First-principles data

With r²SCANh, we obtain for SrNbO2N in Ima2 a calculated Eg (direct) of 1.41 eV, a calculated electronic band gap Eg with SOC included of 1.40 eV, a theoretical density of 5.76 g/cm³ and a formation energy ΔEcp relative to the most competing phases of 14 meV atom⁻¹. In experiments on SrNbO2N (alloy, I4/mcm), the band gap is 1.9 eV (optical absorption edge). In experiments on SrNbO2N (phase not stated), the band gap is 1.8 eV. Calculations on the ZnCdTeSe(01-18) surface in R3m with r²SCAN+rVV10 yield a surface energy of 0.5 J/m^2. With r²SCAN, we obtain for SnRhZr in Cm a bulk modulus B of 132 GPa. With HSE, we obtain for Sn3Hf6SiO20 in P2/c a calculated Eg (direct) of 5.64 eV, a theoretical density of 8.49 g/cm³ and a formation energy ΔEcp relative to the most competing phases of 78 meV atom⁻¹. With revTPSS, we obtain for WFe5Al2 in R-3m (remark: the magnetic order is undecided) a net magnetization of 0.5 Bohr magnetons per atom. With r²SCAN, we obtain for Bi3ScBa3 in C2/m a formation enthalpy of -1.1 eV/atom. Calculations on W3TaN in P4/nmm with r²SCAN yield a shear modulus of elasticity of 178 GPa and a Young's modulus of elasticity of 452 GPa. With r²SCAN, we obtain for K3RbSi8 in P6/mmm a formation enthalpy of 0.0 eV/atom. With r²SCAN, we obtain for InMg2 in P-62m (spin-orbit: if heavy) a r2SCAN resistivity of a square wire of width 8 nm at 300 K, including any spin-orbit correction of 16.3 μΩ-cm. With r²SCAN+U, we obtain for K4Cu3O5B in P-4 a net magnetization of 0.0 Bohr magnetons per atom. With r²SCAN, we obtain for NbNpO6 in P-1 (spin-paired calculation) a theoretical density of 5.69 g/cm³ and a cohesive energy of 6.15 eV/atom. Calculations on La2Sr3Ge2S4 in R-3m with r²SCAN+rVV10 yield a ratio of the two largest principal plasma energies (smaller/larger) of 1, a flat-surface solar absorptance of 63 %, a visible light transmittance of a film 200 nm thick of 0.00 %, a plasmonic FOM (−Re ε/Im ε) at 555 nm of 0.00, a 555 nm reflectivity of 26 % and a reflectance difference between polarizations at 555 nm of 7 points.